Simulation summary

In the lab, BeS (F-43m) shows a cohesive energy of 200 kcal/mol (four-coordinate structure). DFT (r2SCAN) gives B3 beryllium sulfide a cohesive energy of 4.59 eV per atom.
In experiments on Mn2VGa (Fm-3m), a = 5.895 Å (polycrystal, 295 K, neutron diffraction). vdW-DF-cx predicts that Heusler Mn2VGa in Fm-3m has a lattice constant a of 5.746 Å.